When Al2Ni (Fm-3m, #225) is calculated with MACE-MPA-0 (machine-learned potential), the compression modulus is 108 GPa.
We ran DFT-PBEsol on LaAlS3 (I-4m2, #119) (on the lattice of LaAlSe3) and found that its compression modulus is 38 GPa.
When Mo6SnAs (Pm-3, #200) is calculated with PET-OMAD-S (machine-learned potential), the compression modulus is 230 GPa.
We ran DFT-PBEsol on wurtzite AlAs (P63mc) and found that its compression modulus is 72 GPa. Measurements on AlAs (F-43m) find a bulk modulus of 74 GPa (X-ray diffraction in a diamond anvil cell).
When Al2TeSe (R3m, #160) is calculated with PET-OMAD-S+D3(BJ) (machine-learned potential), the compression modulus is 36 GPa.
When diamond-cubic germanium (Fd-3m, #227) is calculated with DFT-PBEsol, the compression modulus is 68 GPa. Measurements on it find a bulk modulus of 75 GPa (diamond, 300 K).
When InAl3O6 (R-3, #148) is calculated with DFT-PBEsol, the compression modulus is 182 GPa.
When NiPdSn8 (C222, #21) is calculated with SevenNet-l3i5 (machine-learned potential), the compression modulus is 53 GPa.
When Bi2RuFeO6 (R3, #146) is calculated with MACE-MPA-0 (machine-learned potential), the compression modulus is 101 GPa.
We ran GFN1-xTB (tight binding) on hexagonal gallium(III) phosphide and found that its compression modulus is 69 GPa. As measured, GaP (zinc blende, F-43m) has a bulk modulus of 87.5 GPa (single crystal, single-crystal XRD in diamond anvil cell).
We ran MACE-MPA-0 (machine-learned potential) on CdO (cadmium(II) oxide) (F-43m, #216) and found that its compression modulus is 89 GPa. Experimentally, CdO (Fm-3m) has a bulk modulus of 140 GPa.
When Ba2ZrSnO6 (P4/mmm, #123) is calculated with DFT-PBE, the compression modulus is 143 GPa.
We ran DFT-PBE on Hg2STe (P3m1) and found that its compression modulus is 39 GPa.
We ran MACE-MPA-0 (machine-learned potential) on Zn2SnSiO6 (R3, #146) and found that its compression modulus is 203 GPa.
When cubic lead zirconium oxide is calculated with PW91, the compression modulus is 158 GPa. Experiment gives PbZrO3 (Pbam) a bulk modulus of 102 GPa.
When TiSiO4 (titanium orthosilicate) (Cmmm, #65) is calculated with DFT (LDA), the compression modulus is 276 GPa.
When TlCl (thallous chloride) (Fm-3m, #225) is calculated with DFT (r2SCAN), the compression modulus is 22 GPa. As measured, TlCl (cubic, Pm-3m) has a bulk modulus of 23.6 GPa (single crystal, 293 K, from single-crystal elastic constants).
We ran PET-OMAD-S (machine-learned potential) on YSc3As4 (R-3m, #166) and found that its compression modulus is 83 GPa.
We ran PET-OMat-S (machine-learned potential) on Fe3Co3Ni2 (Pmmm, #47) and found that its compression modulus is 164 GPa.
When Cu2HgSiTe4 (Ama2) is calculated with PET-OMat-S+D3(BJ) (machine-learned potential), the compression modulus is 54 GPa.
When Sc5InN6 (P2/m, #10) is calculated with DFT (r2SCAN), the compression modulus is 208 GPa.
When In2AlNP2 (P3m1, #156) is calculated with DFT-PBEsol, the compression modulus is 86 GPa.
We ran SevenNet-l3i5 (machine-learned potential) on LaGe2TaO8 (I-4m2) and found that its compression modulus is 162 GPa.
When SnGe (F-43m, #216) is calculated with DFT-PBE, the compression modulus is 44 GPa.
When RuBi2 (Pnnm, #58) is calculated with DFT-PBEsol, the compression modulus is 106 GPa.
When InGaS2 (R3m, #160) is calculated with PBE+D3(BJ), the compression modulus is 32 GPa.
We ran DFT-PBEsol on Cs2CuAsF6 (P4/mmm, #123) and found that its compression modulus is 38 GPa.
We ran MACE-MPA-0 (machine-learned potential) on ScIn2AlO6 (Cm, #8) (remark: doubtful: it relaxed to a cell whose proportions differ from the given one's by over 8%) and found that its compression modulus is 77 GPa.
When YLuAl2O6 (P-3m1) is calculated with DFT-PBE, the compression modulus is 176 GPa.
When R8 elemental tin is calculated with PET-OMAD-S (machine-learned potential), the compression modulus is 39 GPa. Experimentally, Sn (I41/amd) has a bulk modulus of 58 GPa (polycrystal, 293 K).
When Al4P2AsSb (R3m, #160) is calculated with MACE-MPA-0+D3(BJ) (machine-learned potential), the compression modulus is 86 GPa.
We ran GFN1-xTB (tight binding) on Ga5BN6 (R3, #146) and found that its compression modulus is 120 GPa.